First-principles data

According to DFT-HSE06, CuInSnTeSe3 (P1, No. 1) (+2.4% uniaxial deformation along [010]) has a calculated direct band gap of 1.263 eV, a strain energy of 1.334 meV per atom and a uniaxial stress (+ tensile, − compressive) of 0.669 GPa.
According to HSE03, C6N4 (P2_1/c, No. 14) (8 GPa) has a calculated direct band gap of 2.240 eV.
As measured, unstrained ZnSnO3 (R3c) has a band gap of 3.4 eV. At the DFT-PBEsol level, LiNbO3-type ZnSnO3 (+2.4% uniaxial deformation along [1-100]) shows a calculated direct band gap of 1.110 eV.
At the HSE12s level, Ag3AuS2 (R32, No. 155) shows a calculated direct band gap of 2.557 eV and a hole effective mass mh* harmonically averaged over directions of 0.816 m0.
When LaHfNO2 (Pnma) at ambient pressure is measured, the band gap is 3.35 eV. At the HSE06@PBE level, LaHfNO2 (Pmma, No. 51) (7.5 GPa) shows a calculated direct band gap of 2.513 eV.
According to DFT-HSE06, Sr3MoO6 (P2_1/c, No. 14) (-2% equibiaxial strain in (100)) has a calculated direct band gap of 3.936 eV.
At the GW (G0W0@r²SCAN) level, Bi4Te4SeS (P2/m) shows a calculated direct band gap of 0.699 eV.
According to HSEsol, Zr5SSe9 (P3m1) (-3% biaxial strain in the (0001) plane, other dimensions held) has a calculated direct band gap of 1.505 eV.
According to evGW0@PBEsol, LiNGeO (R-3) has a calculated direct band gap of 3.062 eV.
According to HSE06+D3, Ga4Al4Te3SeS4 (P3m1, No. 156) (-3% uniaxial deformation along [11-20]) has a calculated direct band gap of 1.341 eV, a strain energy of 7.132 meV per atom and a uniaxial stress (+ tensile, − compressive) of -2.836 GPa.
At the DFT-HSE06 level, Ca2ScTaO6 (Fm-3m) (remark: doubtful: two programs disagree under PBEsol) shows a calculated direct band gap of 4.761 eV.
At the HSE06+D3 level, AsF3 (Ama2) shows a calculated direct band gap of 7.127 eV and a median optical transition energy of 11.68 eV.